First-principles data

We ran r2SCAN+D3(BJ) on C6H10N4O [P-1] and found that its volume is 10 Å³ per atom. In experiments on it, the volume is 10.34 Å³/atom (123 K, diffraction).
We ran r2SCAN on MgZrZn [P4/nmm] and found that its volume is 20 Å³ per atom.
We ran PET-OMat-S (machine-learned potential) on La9Fe2Sn3 [P-3m1] and found that its volume is 31 Å³ per atom.
When Mg2CdHgTe4 [I-4] (+1.5% biaxial strain in the (001) plane) is calculated with PET-OMat-S (machine-learned potential), the volume is 36 Å³ per atom.
When CaAu4As2 [R-3m] is calculated with PET-MAD-S 1.6 (machine-learned potential), the volume is 20 Å³ per atom.
When CdSnZn2O4 [Pmm2] is calculated with MACE-MPA-0 (machine-learned potential) (remark: doubtful: it relaxed to a cell whose proportions differ from the given one's by over 8%), the volume is 19 Å³ per atom.
We ran PET-OMat-S (machine-learned potential) on CaTl2As2 [P63/mmc] and found that its volume is 30 Å³ per atom.
We ran HISS on MnOs6Ga [P-6m2] and found that its volume is 13 Å³ per atom.
We ran r2SCAN on Mn2Rh3As [P-3m1] and found that its volume is 14 Å³ per atom.
We ran rVV10 on 1T-niobium diselenide ([11-20] axis strained uniaxially by +1.2%) and found that its volume is 23 Å³ per atom. Experimentally, unstrained NbSe2 (P-6m2) has a volume of 22.24 Å³/atom (diffraction).
When Ru2BiO6 [P-31m] (biaxial ε∥ = +1%, (0001) plane) is calculated with OFR2, the volume is 12 Å³ per atom.
We ran r2SCAN on CsTlRuBr6 [I-4m2] and found that its volume is 32 Å³ per atom.
We ran HSE06 on Ta3W3Ru2 [Immm] and found that its volume is 16 Å³ per atom.
We ran r2SCAN on Ti2Co3Ag2 [R3m] and found that its volume is 14 Å³ per atom.
When W3VS6Te2 [Imm2] is calculated with rVV10, the volume is 20 Å³ per atom.
When NiAgGa4 [P4/mmm] ([001] axis strained uniaxially by -2%) is calculated with BEEF-vdW, the volume is 18 Å³ per atom.
When L12 TiPd3 [Pm-3m] ([111] axis strained uniaxially by -2.4%) is calculated with HSE06, the volume is 15 Å³ per atom. Measurements on unstrained TiPd3 (Pm-3m) find a volume of 13.94 Å³/atom (diffraction).
When SrSc2S3O [Cmc21] (biaxial ε∥ = +0.75%, (001) plane) is calculated with vdW-DF2, the volume is 21 Å³ per atom.
We ran ωB97X on Zn2PbSe4 [I-42m] and found that its volume is 27 Å³ per atom.
When In4MnPd5 [P4/mmm] is calculated with r2SCAN (remark: not the ground state), the volume is 17 Å³ per atom.
We ran HSE06+D3 on C16H11BrO [P21/c] (at a pressure of 1 GPa) and found that its volume is 10 Å³ per atom. Experimentally, C16H11BrO (P21/c) at ambient pressure has a volume of 10.64 Å³/atom (153 K, diffraction).
We ran N12 on Sr2TaNO3 [Immm] (+3% biaxial strain in the (001) plane) and found that its volume is 15 Å³ per atom.
When C10H10Br2N2Pd [C2/m] (biaxial ε∥ = -1%, (100) plane) is calculated with r2SCAN+rVV10, the volume is 12 Å³ per atom.
We ran PET-MAD-S 1.6 (machine-learned potential) on ZnTiF6 (zinc hexafluorotitanate) [Fm-3m] (at a pressure of 12 GPa) and found that its volume is 13 Å³ per atom.
We ran PET-OMat-S (machine-learned potential) on V3Mn2Al [P4/mmm] and found that its volume is 13 Å³ per atom.
We ran revTPSS on Ir7Sn [Fm-3m] and found that its volume is 15 Å³ per atom.
When Na2NiCrF7 [Imma] (biaxial ε∥ = -1.5%, (001) plane) is calculated with SevenNet-l3i5+D3(BJ) (machine-learned potential), the volume is 12 Å³ per atom. Measurements on unstrained Na2NiCrF7 (Imma) find a volume of 12.37 Å³/atom (diffraction).
We ran HSE06+D3 on Kr (krypton) [Fm-3m] (at a pressure of 4 GPa) and found that its volume is 33 Å³ per atom.
When SnGeSi2O8 [Pm] is calculated with r2SCAN, the volume is 9 Å³ per atom.
When HgCd4SSe4 [R3m] is calculated with PET-MAD-S 1.6 (machine-learned potential), the volume is 28 Å³ per atom.
We ran GFN1-xTB (tight binding) on TiMoS2Se2 [P3m1] ([11-20] axis strained uniaxially by +1.5%) (remark: doubtful: it relaxed to a cell whose proportions differ from the given one's by over 8%) and found that its volume is 19 Å³ per atom.
We ran r2SCAN on BaAg2SbSi [I4mm] and found that its volume is 24 Å³ per atom.